Calculated properties

According to r²SCAN, Zr3Mo2CrN6 (space group P3m1) (remark: not the ground state) has a N(E) within ~0.4 eV of EF of 0.361 states/eV per atom, a near-EF spin polarization of 7.91 % and a highest spin moment of any atom of 2.192 μ_B.
According to PBEsol, VTaO5 (space group Cmcm) (at 2 GPa) has a V/N of 15.4 A^3/atom. Experiment gives VTaO5 (Pnma) at ambient pressure a volume of 16.19 Å³/atom (diffraction).
At the PET-OMat-S+D3(BJ) (machine-learned potential) level, ordered Hf0.5Zr0.5Se2 (space group C2/m) (+4.5% shear strain between [010] and [001]) shows a strain energy Es of 6.961 meV/atom and a shear stress τ of 2.038 GPa.
At the PW91 level, Cs2AgGaCl6 (space group P-3m1) (+0.8% uniaxial strain along [0001]) shows a calculated electronic band gap of 2.39 eV.